Computed values

The (001) surface of alpha-cristobalite SiO2 in P43212 (8.8 Å film) was studied in HSE06@PBE, where its EA equals 3.88 eV. As measured, SiO2 (phase not stated) has an electron affinity of 0.9 eV.
Within DFT-HSE06, a two-dimensional structure of Bi2GeSeTe3 in R3m (1L) (remark: doubtful: the step to a band edge, which was taken from another method's bands, may not hold here) is found to have an EA of 4.36 eV.
The (11-20) facet of MgTe2Zn in R3m (8.8-Å-thick slab) was studied in r2SCAN+D4, where its EA equals 3.13 eV.
Within PBEsol+D3(BJ), the (100) facet of GaInP2 in Pmn21 (6.0-Å-thick slab) is found to have an EA of 4.70 eV.
Within DFT-PBE, the (11-20) facet of CGe2Si3 in P3m1 (3.6-Å-thick slab) is found to have an EA of 4.35 eV.
Within DFT (LDA), the (110) facet of SSeSn in Imma (5.4-Å-thick slab) is found to have an EA of 5.10 eV.
The (10-10) facet of AlN (16.1-Å-thick slab) was studied in PBE+D3, where its EA equals 2.66 eV. When AlN (P63mc) is measured, the electron affinity is 1.9 eV.
Within DFT (LDA), a sheet of orthorhombic GeS in Pnma (2 layers) is found to have an EA of 3.60 eV. In the lab, GeS (Pnma) shows an electron affinity of 4.11 eV (photoemission ionisation energy minus band gap).
Within r2SCAN+rVV10, the (100) surface of ZrO2 in Pca21 (13.1 Å film) (remark: doubtful: the cells may differ in a second way, such as a distortion that only some of them made, so their differences needn't come from the stated change) is found to have an EA of 3.57 eV. In experiments on ZrO2 (phase not stated), the electron affinity is 2.5 eV.
The (010) surface of Ga5P2As2Sb in Cm (4.0 Å film) was studied in PBE0@PBE, where its EA equals 3.06 eV.
The (11-20) facet of CdSe3Te2Zn4 in R3m (6.2-Å-thick slab) was studied in DFT-PBEsol, where its EA equals 3.74 eV.
Within WC, the (100) facet of Cd3SeTe2 in Imm2 (6.8-Å-thick slab) is found to have an EA of 3.69 eV.
The (10-10) surface of 2H-SiC in P63mc (10.7 Å film, hydrogen-capped) was studied in HSE06@PBE, where its EA equals 1.83 eV.
Within LDA+SOC, a two-dimensional structure of CdI2-type I2Mg in P-3m1 (layer count 3) is found to have an EA of 3.11 eV.
The (11-20) facet of wurtzite TeZn in P63mc (8.7-Å-thick slab) was studied in WC, where its EA equals 3.48 eV. In experiments on TeZn (F-43m), the electron affinity is 3.53 eV.
Within HSE06@PBE, the (100) surface of GaAl2N2As in P21 (5.2 Å film) is found to have an EA of 3.86 eV.